| formula | symmetry | case | theory | remark | result | expt. |
|---|---|---|---|---|---|---|
| VSe2 | R-3m, No. 166 | constrained to the TaSe2 lattice | rVV10+SOC | - | magnetic moment per atom 0.34 Bohr magnetons per atom | - |
| Mn2CoAl | F-43m, No. 216 | -3% isotropic strain within the (110) plane | PET-OMat-S+D3(BJ) (machine-learned potential) | without LO-TO splitting | highest optical phonon frequency at Γ 428 cm^-1 | - |
| CoGa | P2_13, No. 198 | - | LDA | - | D(E) averaged from about 0.2 eV below to about 0.2 eV above EF 1.015 states/eV per atom; largest local magnetic moment (spin contribution) 0.000 Bohr magnetons; spin polarization ratio near the Fermi energy -33.66 % | - |
| Na2AuCl | Fm-3m, No. 225 | - | EV93 | - | me* 0.34 m_0 | - |
| ScInAlN3 | P3m1, No. 156 | - | r2SCAN | - | me* 0.57 m_0 | - |
| cubic double perovskite Sr2AlNbO6 | - | +2% biaxial strain parallel to (001), zero out-of-plane strain | PBEsol | - | strain energy 11.09 meV/atom; mean in-plane stress σ∥ (positive = tensile) 7.575 GPa | - |
| Ir5CuAl4 | P4/mmm, No. 123 | - | HSE06 | doubtful: it includes the strain energy of another functional's geometry | formation enthalpy -0.93 eV atom⁻¹ | - |
| BaIrF6 | R-3m, No. 166 | -1.5% isotropic strain within the (11-20) plane | r2SCAN | doubtful: the cells may be in different spin or electronic states, so their differences needn't come from the stated change | relative change in the (11-20) interplanar spacing 1.773 % | - |
| SrMg2N2 | P-3m1, No. 164 | - | r2SCAN | - | mean κ_lat (T = 300 K) 11.80 W/(m K); κ_lat ⊥ c at room temperature 13.27 W/(m K); c-axis phonon thermal conductivity κph at room temperature 8.854 W/(m K); average κL at room temperature (isotopically pure) 12.00 W/(m K) | - |
| MgHgSn2As3P | P1, No. 1 | - | HSE06 | - | computed electronic band gap 0.63 eV | - |
| NbMo2Si6 | C222, No. 21 | - | PET-MAD-S 1.6 (machine-learned potential) | - | shear modulus (VRH average) 140.5 GPa; aggregate Young's modulus Y (VRH) 330.1 GPa; ν (Hill average) 0.175; longitudinal acoustic velocity (polycrystalline average) 7.625 km s⁻¹; transverse wave speed cT in a polycrystalline solid 4.785 km s⁻¹; θD^el 656.6 K | - |
| scheelite-type BaMoO4 | I4_1/a, No. 88 | - | PET-OMat-S (machine-learned potential) | - | volume 17.4 A^3/atom | volume = 16.67 Å³/atom (298 K, diffraction) |
| Mn4ZnAl | Cmmm | - | PBEsol | - | D(E) averaged from about 0.2 eV below to about 0.2 eV above EF 0.773 states/eV per atom; shear modulus (VRH average) 126.6 GPa; aggregate Young's modulus Y (VRH) 318.6 GPa; ν (Hill average) 0.259; longitudinal acoustic velocity (polycrystalline average) 7.113 km s⁻¹; transverse wave speed cT in a polycrystalline solid 4.059 km s⁻¹ | - |
| Zr6ZnAg | Pm-3, No. 200 | - | PBEsol | - | volume 20.2 A^3/atom | - |
| Ga4AlP4Sb | Imm2, No. 44 | -3% isotropic strain within the (001) plane | B1WC | - | computed electronic band gap 1.06 eV | - |
| MgCdZn4Te6 | P3m1, No. 156 | - | r2SCAN | - | formation enthalpy -0.63 eV atom⁻¹ | - |